First-principles data

At the a learned potential, at 300 K with vibrations, on a structure that the potential relaxed and DFT didn't level, Cu4MgSn (space group F-43m) shows a finite-temperature volume V at 300 K (MLIP, vibrations included) of 14.53 A^3/atom.

At the a learned potential, at 300 K with vibrations, on a structure that the potential relaxed and DFT didn't level, As7Co16Zr6 (space group Fm-3m) shows a finite-temperature volume V at 300 K (MLIP, vibrations included) of 13.13 A^3/atom.

According to a learned potential, at 300 K with vibrations, on a structure that the potential relaxed and DFT didn't, AuBiSr2 (space group Fm-3m) has a finite-temperature volume V at 300 K (MLIP, vibrations included) of 31.15 A^3/atom.

According to a learned potential, at 300 K with vibrations, on a structure that the potential relaxed and DFT didn't, LaSe (space group Fm-3m) has a finite-temperature volume V at 300 K (MLIP, vibrations included) of 27.73 A^3/atom. As measured, LaSe (Fm-3m) has a volume of 27.65 Å³/atom (diffraction).

According to a learned potential, at 300 K with vibrations, on a structure that the potential relaxed and DFT didn't, CaMgNi4 (space group F-43m) has a finite-temperature volume V at 300 K (MLIP, vibrations included) of 14.45 A^3/atom.

According to a learned potential, at 300 K with vibrations, on a structure that the potential relaxed and DFT didn't, MgAs4 (space group P21/c) has a finite-temperature volume V at 300 K (MLIP, vibrations included) of 23.04 A^3/atom. Experiment gives MgAs4 (P41212) a volume of 22.91 Å³/atom (diffraction).

At the a learned potential, at 300 K with vibrations, on a structure that the potential relaxed and DFT didn't level, Bi3Cr4O12Y (space group Pm) shows a finite-temperature volume V at 300 K (MLIP, vibrations included) of 11.45 A^3/atom.

According to a learned potential, at 300 K with vibrations, on a structure that the potential relaxed and DFT didn't, Al3Os2Re2 (space group I4/mmm) has a finite-temperature volume V at 300 K (MLIP, vibrations included) of 14.00 A^3/atom.

At the a learned potential, at 300 K with vibrations, on a structure that the potential relaxed and DFT didn't level, OsSi (space group P213) shows a finite-temperature volume V at 300 K (MLIP, vibrations included) of 13.39 A^3/atom. When it is measured, the volume is 13.22 Å³/atom (diffraction).

According to a learned potential, at 300 K with vibrations, on a structure that the potential relaxed and DFT didn't, Mg3NbNi8Ga4 (space group Pm-3m) has a finite-temperature volume V at 300 K (MLIP, vibrations included) of 13.02 A^3/atom.

At the a learned potential, at 300 K with vibrations, on a structure that the potential relaxed and DFT didn't level, Cu4Hg2Sn (space group Cmcm) shows a finite-temperature volume V at 300 K (MLIP, vibrations included) of 17.06 A^3/atom.

According to a learned potential, at 300 K with vibrations, on a structure that the potential relaxed and DFT didn't, Cs2F6PbZn (space group Fm-3m) has a finite-temperature volume V at 300 K (MLIP, vibrations included) of 18.09 A^3/atom.

At the a learned potential, at 300 K with vibrations, on a structure that the potential relaxed and DFT didn't level, Ga3GeMg3Ni8Ti (space group Pm-3m) shows a finite-temperature volume V at 300 K (MLIP, vibrations included) of 12.79 A^3/atom.

At the a learned potential, at 300 K with vibrations, on a structure that the potential relaxed and DFT didn't level, Li5Zn2Ni3In5O15 (space group Imm2) shows a finite-temperature volume V at 300 K (MLIP, vibrations included) of 10.21 A^3/atom.

At the a learned potential, at 300 K with vibrations, on a structure that the potential relaxed and DFT didn't level, Cu3Pt4Sn (space group R-3m) shows a finite-temperature volume V at 300 K (MLIP, vibrations included) of 14.58 A^3/atom.

At the a learned potential, at 300 K with vibrations, on a structure that the potential relaxed and DFT didn't level, BiKNa2 (space group Fm-3m) shows a finite-temperature volume V at 300 K (MLIP, vibrations included) of 31.18 A^3/atom.